NaMg2AlF8 (#65) by r²SCAN → first-neighbor distance r(Al–F) 1.79 angstrom, first-neighbor distance r(Mg–F) 1.96 angstrom, first-neighbor distance r(Na–F) 2.10 angstrom
Zr4In2CO (#164) by r²SCAN → volume per atom 17.9 Å³ per atom
PbBiO2Cl (#63) by r²SCAN → theoretical dE_g^dir/d ln V 2.48 eV, bulk modulus B 48.3 GPa; vs experiment: PbBiO2Cl (tetragonal Sillen X, I4/mmm): bulk modulus 56 GPa (powder, 300 K, high-pressure synchrotron XRD)
Mg3Ag (#185) by r²SCAN → Re εr at 633 nm wavelength -24, absorptive part ε2 of the complex permittivity for 633 nm light 25
Cs2NaCrI6 (#164) by r²SCAN+U+rVV10 → energy offset ΔE to the next same-spin valence band 0.10 eV
SrRh2SnP (#129) by r²SCAN → occupation n_4d per Rh atom 8.5, occupied Rh 4d band center relative to the Fermi level -2.76 eV, occupation n_5s per Sn atom 1.4, occupied Sn 5s band center relative to the Fermi level -7.95 eV, occupation n_5p per Sn atom 2.8, occupied Sn 5p band center relative to the Fermi level -3.47 eV
CaPt4P6 (#15) by HSE → theoretical minimum direct band gap 0.86 eV, theoretical band gap with SOC 0.72 eV, theoretical minimum vertical band gap in the presence of SOC 0.89 eV
Ag5Au5Ga2 (#12) by r²SCAN → PDOS(EF) of silver 4d orbitals per eV per atom of Ag 0.044, PDOS(EF) of gold 5d orbitals per eV per atom of Au 0.084, PDOS(EF) of gallium 4s orbitals per eV per atom of Ga 0.13, PDOS(EF) of gallium 4p orbitals per eV per atom of Ga 0.41